We ran DFT-r2SCAN on GaO6PrTe (P-31c) and found that its average electron effective mass is 0.50 m_0.

When N8Pm5Sm3 (R-3m) is calculated with r2SCAN shifted to the HSE06 gap, the zero-frequency electronic refractive index is 3.68, the electronic dielectric constant is 13.6, the index of refraction at 589 nm is 2.72, the Δn(λ → ∞) is 0.001, the birefringence at 589 nm is 0.001 and the threshold energy for direct absorption of 1 per micrometer is 0.71 eV.

We ran DFT-r2SCAN on Pt (Fm-3m) and found that its G-modulus is 50.3 GPa, its modulus of elasticity in tension is 142 GPa, its Poisson's ratio (μ) is 0.41, its theoretical density is 21.2 g/cm3, its incompressibility K is 272 GPa and its A_U is 0.06. In experiments on it, the shear modulus is 61 GPa (polycrystal, 291 K, pure, cast), the Young's modulus is 167 GPa (293 K), the Poisson's ratio is 0.39 (298 K), the density is 21450 kg/m³ (cubic, 293 K) and the bulk modulus is 280.1 GPa (single crystal, adiabatic).

When AuBa2CuN (P21/m) is calculated with r2SCAN+rVV10, the calculated band gap is 0.00 eV.